Calculated properties

At the HSE06@PBE level, wurtzite AlSb [P63mc] shows a theoretical smallest direct gap of 1.583 eV. Experimentally, AlSb (sphalerite, F-43m) has a smallest direct gap of 2.38 eV. According to HSE06@PBE, ordered Ga0.5Al0.5N [P4/mmm, #123] has a theoretical smallest direct gap of 3.458 eV. According to DFT (PBEsol), Nowotny–Juza LiPZn (at 12 GPa) has a theoretical smallest direct gap of 2.391 eV. At the DFT (PBE) level, B1 BaSe shows a theoretical smallest direct gap of 2.229 eV. In experiments on BaSe (Fm-3m), the smallest direct gap is 3.66 eV (NaCl type, single crystal, 2 K, direct gap at X point). According to DFT (PBEsol), BIn2P3 [I-4m2, #119] has a theoretical smallest direct gap of 0.272 eV. At the DFT (PBE) level, antifluorite K2Te (+2% equibiaxial strain in (001)) shows a theoretical smallest direct gap of 2.138 eV. At the SCAN level, Al2AsInP2 [I-4m2, #119] (constrained to the GaAl2P2As lattice) shows a theoretical smallest direct gap of 1.996 eV. According to HSE03, Al3As2P [P3m1, #156] has a theoretical smallest direct gap of 2.813 eV. According to B3LYP, zinc-blende AlP [F-43m] (+2% uniaxial strain along [111], other dimensions held) has a theoretical smallest direct gap of 4.354 eV. Experimentally, unstrained AlP (F-43m) has a smallest direct gap of 3.6 eV (298 K). At the HSE06@PBE level, GePtZr [F-43m, #216] shows a theoretical smallest direct gap of 2.395 eV. According to hybrid DFT (HSE06), AsKZn [P6_3/mmc, #194] (constrained to the KZnSb lattice) has a theoretical smallest direct gap of 0.323 eV. At the GW (G₀W₀@PBE) level, ordered Ga0.5Al0.5As [P3m1, #156] (+3.6% [0001] uniaxial strain) shows a theoretical smallest direct gap of 1.320 eV. According to DFT (r2SCAN), Sc2GaN3 [P-3m1] (on the lattice of Sc2InN3) has a theoretical smallest direct gap of 2.412 eV. According to GW (G₀W₀@PBE), cubic Cl2Sr has a theoretical smallest direct gap of 8.103 eV. Experimentally, Cl2Sr (Fm-3m) has a band gap of 7.5 eV (Cl K and L2). According to DFT (PBEsol), tetragonal BLiO2 (+1.5% equibiaxial strain in (001)) has a theoretical smallest direct gap of 7.370 eV. As measured, unstrained BLiO2 (P21/c) has an optical gap of 7.56 eV (vacuum-UV transmission cutoff). At the HSE06@PBE level, zinc-blende MgSe [F-43m] shows a theoretical smallest direct gap of 3.561 eV. As measured, MgSe (F-43m) has a band gap of 4.0 eV (zincblende). According to r2SCAN+D3(BJ), Al2InP3 [P3m1, #156] (constrained to the GaAl2P3 lattice) has a theoretical smallest direct gap of 2.725 eV. According to HSE06+D3(BJ), ordered Mg0.5Hg0.5Se [P3m1, #156] has a theoretical smallest direct gap of 1.152 eV. According to hybrid DFT (HSE06), AlAsBN [R3m, #160] (at 2 GPa) has a theoretical smallest direct gap of 1.521 eV. At the HSE06@PBE level, ordered Mg0.5Zn0.5O [R-3m, #166] (under biaxial strain of +4.5% in the (0001) plane, other dimensions fixed) shows a theoretical smallest direct gap of 3.956 eV. When Mg0.5Zn0.5O (alloy, P63mc) is measured, the band gap is 4.5 eV (film). At the HSE06@PBE level, ordered Si0.5Sn0.5 [P-6m2, #187] shows a theoretical smallest direct gap of 0.613 eV. According to LAK, Li2O2Pd [Immm, #71] has a theoretical smallest direct gap of 2.220 eV. According to HSE06@PBE, AlB2N2P [I-4m2] (+2.4% biaxial strain in the (001) plane) has a theoretical smallest direct gap of 2.264 eV. At the GLLB-SC level, half-Heusler CoSbTi [F-43m, #216] shows a theoretical smallest direct gap of 2.288 eV.